| Crystal | Symmetry | Case | Theory | Remark | Result | measured |
|---|---|---|---|---|---|---|
| cubic HfC | Fm-3m, cubic | same cell size and shape as HfN | PET-OMat-S (machine-learned potential) | - | shear modulus (Hill average) 207.2 GPa; Young's modulus (Hill average) 509.5 GPa; elastic constant C11 675.4 GPa; elastic constant C12 133.0 GPa; elastic constant C44 172.9 GPa; Poisson's ratio (Hill average) 0.229 | unstrained HfC (B1 NaCl, Fm-3m): C11 = 500 GPa (298 K), C12 = 114 GPa (298 K), C44 = 180 GPa (298 K); unstrained HfC (Fm-3m): shear modulus = 179 GPa (ceramic, 298 K, self-bonded sintered compact), Poisson's ratio = 0.17 (298 K); unstrained HfC (rock salt, Fm-3m): Young's modulus = 424 GPa |
| α-GaN | - | - | GGA-PBEsol | - | shear modulus (Hill average) 107.2 GPa; Young's modulus (Hill average) 270.4 GPa; elastic constant C11 344.5 GPa; elastic constant C12 128.2 GPa; elastic constant C13 92.81 GPa | shear modulus = 121 GPa (hexagonal, Voigt average of measured single-crystal stiffnesses), Young's modulus = 320 GPa, C11 = 359.4 GPa (wurtzite, single crystal, 303 K, resonant ultrasound spectroscopy with laser-Doppler interferometry), C12 = 145 GPa (wurtzite, single crystal, bulk), C13 = 110 GPa (wurtzite, 298 K) |
| tetragonal Zn2VGe | P4/mmm, tetragonal | - | SevenNet-0 (machine-learned potential) | doubtful: it relaxed to a cell whose proportions differ from the given one's by over 8% | shear modulus (Hill average) 29.06 GPa; Young's modulus (Hill average) 81.42 GPa; elastic constant C11 178.5 GPa; elastic constant C12 159.8 GPa; elastic constant C13 108.6 GPa; elastic constant C33 152.0 GPa | - |
| rhombohedral InSbSe2Te | R3m, rhombohedral | same cell size and shape as BiSbSe2Te | PBE+D3(BJ) | - | shear modulus (Hill average) 8.68 GPa; Young's modulus (Hill average) 23.11 GPa; elastic constant C11 61.94 GPa; elastic constant C12 29.32 GPa; elastic constant C13 12.17 GPa | - |
| antiperovskite Ca3SnO | Pm-3m | - | GGA-PBEsol | - | shear modulus (Hill average) 50.06 GPa; Young's modulus (Hill average) 117.4 GPa; elastic constant C11 118.6 GPa; elastic constant C12 30.42 GPa; elastic constant C44 54.50 GPa | - |
| orthorhombic CuCo | Cmmm, orthorhombic | - | EAM (force field) | - | shear modulus (Hill average) 61.16 GPa; Young's modulus (Hill average) 160.1 GPa; Poisson's ratio (Hill average) 0.309; longitudinal speed of sound in a polycrystal 4.989 km/s; transverse speed of sound in a polycrystal 2.624 km/s; elastic Debye temperature 387.6 K | - |
| rhombohedral ordered Hf0.4Zr0.4Ti0.2N | R-3m, rhombohedral | - | PET-OMat-S (machine-learned potential) | - | shear modulus (Hill average) 142.4 GPa; Young's modulus (Hill average) 357.3 GPa; elastic constant C11 419.8 GPa; elastic constant C12 142.8 GPa; elastic constant C13 163.8 GPa; elastic constant C33 401.2 GPa | - |
| rhombohedral ordered Cd0.6Hg0.4S0.8Se0.2 | R3m, rhombohedral | - | revPBE+D3(BJ) | - | shear modulus (Hill average) 12.38 GPa; Young's modulus (Hill average) 34.63 GPa; elastic constant C11 79.14 GPa; elastic constant C12 48.46 GPa; elastic constant C13 43.02 GPa | - |
| tetragonal MgLiH2 | P4/mmm, tetragonal | - | MACE-MPA-0 (machine-learned potential) | - | shear modulus (Hill average) 23.78 GPa; Young's modulus (Hill average) 57.36 GPa; elastic constant C11 63.30 GPa; elastic constant C12 24.47 GPa; elastic constant C13 15.61 GPa; elastic constant C33 56.54 GPa | - |
| rhombohedral NbHfCSi | R3m, rhombohedral | - | PET-MAD-S 1.6 (machine-learned potential) | - | shear modulus (Hill average) 81.37 GPa; Young's modulus (Hill average) 210.0 GPa; elastic constant C11 264.5 GPa; elastic constant C12 94.45 GPa; elastic constant C13 130.2 GPa; elastic constant C33 266.5 GPa | - |
| trigonal MnCo2CuGe2 | P-3m1, trigonal | - | PET-OMat-S (machine-learned potential) | - | shear modulus (Hill average) 40.53 GPa; Young's modulus (Hill average) 111.4 GPa; elastic constant C11 262.2 GPa; elastic constant C12 137.5 GPa; elastic constant C13 85.81 GPa; elastic constant C33 212.1 GPa | - |
| trigonal ordered Si0.5Ge0.5 | P3m1, trigonal | - | Tersoff (force field) | - | shear modulus (Hill average) 55.88 GPa; Young's modulus (Hill average) 137.8 GPa; elastic constant C11 165.8 GPa; elastic constant C12 53.21 GPa; elastic constant C13 40.32 GPa; elastic constant C33 176.7 GPa | - |
| cubic perovskite CaSnO3 | Pm-3m | - | PET-OMAD-S (machine-learned potential) | - | shear modulus (Hill average) 84.62 GPa; Young's modulus (Hill average) 215.2 GPa; elastic constant C11 313.0 GPa; elastic constant C12 79.30 GPa; elastic constant C44 68.03 GPa; Poisson's ratio (Hill average) 0.272 | CaSnO3 (Pnma): shear modulus = 88 GPa (powder, ultrasonic interferometry) |
| orthorhombic NbHf2Mg | Pmm2, orthorhombic | - | PET-OMAD-S (machine-learned potential) | - | shear modulus (Hill average) 37.40 GPa; Young's modulus (Hill average) 98.97 GPa; Poisson's ratio (Hill average) 0.323; longitudinal speed of sound in a polycrystal 3.832 km/s; transverse speed of sound in a polycrystal 1.959 km/s; elastic Debye temperature 239.9 K | - |
| monoclinic Ni3IrGeSi3 | Pm, monoclinic | - | MACE-MPA-0 (machine-learned potential) | - | shear modulus (Hill average) 73.07 GPa; Young's modulus (Hill average) 190.6 GPa | - |
| rhombohedral Ni3Co3Fe2 | R-3m, rhombohedral | - | SevenNet-0 (machine-learned potential) | - | shear modulus (Hill average) 42.22 GPa; Young's modulus (Hill average) 112.5 GPa; elastic constant C11 219.9 GPa; elastic constant C12 68.48 GPa; elastic constant C13 35.02 GPa; elastic constant C33 292.1 GPa | - |
| tetragonal Ti2HfPb3O9 | P4mm, tetragonal | - | MACE-MPA-0 (machine-learned potential) | - | shear modulus (Hill average) 22.03 GPa; Young's modulus (Hill average) 59.77 GPa; elastic constant C11 181.1 GPa; elastic constant C12 83.38 GPa; elastic constant C13 59.12 GPa; elastic constant C33 49.70 GPa | - |
| orthorhombic In3PAsSb | Imm2, orthorhombic | - | DFT-LDA | doubtful | shear modulus (Hill average) 24.95 GPa; Young's modulus (Hill average) 65.42 GPa; Poisson's ratio (Hill average) 0.311; Vickers hardness (empirical estimate) 3.767 GPa; longitudinal speed of sound in a polycrystal 4.046 km/s; transverse speed of sound in a polycrystal 2.119 km/s | - |
| Mo6PtAl | Pm-3 | - | EAM (force field) | - | shear modulus (Hill average) 103.4 GPa; Young's modulus (Hill average) 269.9 GPa; elastic constant C11 407.0 GPa; elastic constant C12 143.3 GPa; elastic constant C44 87.79 GPa; Poisson's ratio (Hill average) 0.305 | - |
| In2ZnSnO4 | P-3m1 | - | MACE-MPA-0 (machine-learned potential) | doubtful: it relaxed to a cell whose proportions differ from the given one's by over 8% | shear modulus (Hill average) 14.31 GPa; Young's modulus (Hill average) 37.85 GPa; elastic constant C11 118.8 GPa; elastic constant C12 47.27 GPa; elastic constant C13 4.71 GPa; elastic constant C33 37.73 GPa | - |
| monoclinic NbLaBa2O6 | C2/m, monoclinic | - | PBE+D3(BJ) | - | shear modulus (Hill average) 42.77 GPa; Young's modulus (Hill average) 115.1 GPa; Poisson's ratio (Hill average) 0.345; longitudinal speed of sound in a polycrystal 5.397 km/s; transverse speed of sound in a polycrystal 2.624 km/s | - |
| tetragonal ordered CdS0.5Se0.5 | P-4m2, tetragonal | - | PET-OMAD-S (machine-learned potential) | - | shear modulus (Hill average) 15.04 GPa; Young's modulus (Hill average) 41.35 GPa; elastic constant C11 81.69 GPa; elastic constant C12 34.46 GPa; elastic constant C13 49.13 GPa; elastic constant C33 66.32 GPa | - |
| Cu2GaAlO4 | P2/m | - | MACE-MPA-0 (machine-learned potential) | - | shear modulus (Hill average) 62.96 GPa; Young's modulus (Hill average) 165.4 GPa; Poisson's ratio (Hill average) 0.313; longitudinal speed of sound in a polycrystal 6.500 km/s; transverse speed of sound in a polycrystal 3.389 km/s; elastic Debye temperature 509.2 K | - |
| wurtzite InAs | - | - | GGA-PBE | doubtful | shear modulus (Hill average) 23.51 GPa; Young's modulus (Hill average) 60.69 GPa; elastic constant C11 81.76 GPa; elastic constant C12 37.00 GPa; elastic constant C13 24.97 GPa; elastic constant C33 97.48 GPa | InAs (F-43m): shear modulus = 29.5 GPa (isotropic average of measured elastic constants), Young's modulus = 74 GPa |